First-principles data

As measured, KFeO2 (Pbca) has a volume of 15.55 Å³/atom (diffraction). With PBE+U, we obtain for orthorhombic potassium monoferrite (Pna2<sub>1</sub>, no. 33) a mean atomic volume of 16.7 Å³ per atom.

With GGA-PBE, we obtain for Ce2Ir6Zn11 (R-3m) a mean atomic volume of 16.3 Å³ per atom.

With r²SCAN, we obtain for monoclinic FeBe<sub>2</sub>Al<sub>2</sub> (C2/m, no. 12) a mean atomic volume of 12.4 Å³ per atom.

Calculations on trigonal CsLiCdS<sub>2</sub> (P3m1, no. 156) with r²SCAN yield a mean atomic volume of 26.2 Å³ per atom.

With r²SCAN, we obtain for rhombohedral Ca<sub>3</sub>NiCrO<sub>6</sub> (R-3c, no. 167) a mean atomic volume of 11.4 Å³ per atom.

With optB86b-vdW, we obtain for orthorhombic AcTe<sub>2</sub>S (Cmcm, no. 63) a mean atomic volume of 30.1 Å³ per atom.

Calculations on triclinic H<sub>7</sub>P<sub>3</sub>O<sub>5</sub>Cl<sub>2</sub> (P1, no. 1) with r2SCAN+D4 yield a mean atomic volume of 13.6 Å³ per atom.

Calculations on hexagonal Na<sub>2</sub>MnSn (P6/mmm, no. 191) with r²SCAN yield a mean atomic volume of 35.7 Å³ per atom.

With GGA-PBEsol, we obtain for Ni22ZnB6 (Fm-3m) a mean atomic volume of 9.5 Å³ per atom.

Calculations on rhombohedral Sc<sub>3</sub>V<sub>2</sub>Ni<sub>15</sub> (R-3m, no. 166) with GGA-PBE yield a mean atomic volume of 12.1 Å³ per atom.

Calculations on monoclinic PmNiO<sub>3</sub> (P2<sub>1</sub>/m, no. 11) with r2SCAN+U yield a mean atomic volume of 11.2 Å³ per atom.

With r²SCAN, we obtain for monoclinic K<sub>3</sub>OsO<sub>6</sub> (P2<sub>1</sub>, no. 4) a mean atomic volume of 16.6 Å³ per atom.

With GGA-PBE, we obtain for triclinic Na<sub>4</sub>CoO<sub>4</sub> (P-1, no. 2) a mean atomic volume of 14.1 Å³ per atom.

With r²SCAN, we obtain for orthorhombic Gd<sub>2</sub>Al<sub>7</sub> (Imma, no. 74) a mean atomic volume of 19.2 Å³ per atom.

Calculations on Mn3Fe2F12 (P2) with r2SCAN+U yield a mean atomic volume of 12.6 Å³ per atom.

Calculations on monoclinic BaCuTe<sub>2</sub> (P2<sub>1</sub>/c, no. 14) with r²SCAN yield a mean atomic volume of 30.4 Å³ per atom.

With r2SCAN+rVV10, we obtain for cubic hafnium(III) fluoride (Pm-3m, no. 221) a mean atomic volume of 18.0 Å³ per atom.

Calculations on orthorhombic V<sub>2</sub>FeNiP<sub>2</sub> (Pmc2<sub>1</sub>, no. 26) with r²SCAN yield a mean atomic volume of 11.5 Å³ per atom.

Calculations on tetragonal CrGeO<sub>4</sub> (I4<sub>1</sub>md, no. 109) with HSE yield a mean atomic volume of 9.3 Å³ per atom.

With r²SCAN, we obtain for ZnAl2HfN4 (P63mc) a mean atomic volume of 11.2 Å³ per atom.

Calculations on monoclinic AuIrTeBr<sub>2</sub> (C2/m, no. 12) with r2SCAN+rVV10 yield a mean atomic volume of 28.0 Å³ per atom.

Experimentally, CsH (Fm-3m) has a volume of 32.40 Å³/atom (diffraction). With r²SCAN, we obtain for hexagonal caesium hydride (P6<sub>3</sub>/mmc, no. 194) a mean atomic volume of 39.2 Å³ per atom.

With r²SCAN, we obtain for orthorhombic K<sub>2</sub>CuP (Cmcm, no. 63) a mean atomic volume of 26.0 Å³ per atom.

With r2SCANh, we obtain for Ra2CdWO6 (Fm-3m) a mean atomic volume of 15.0 Å³ per atom.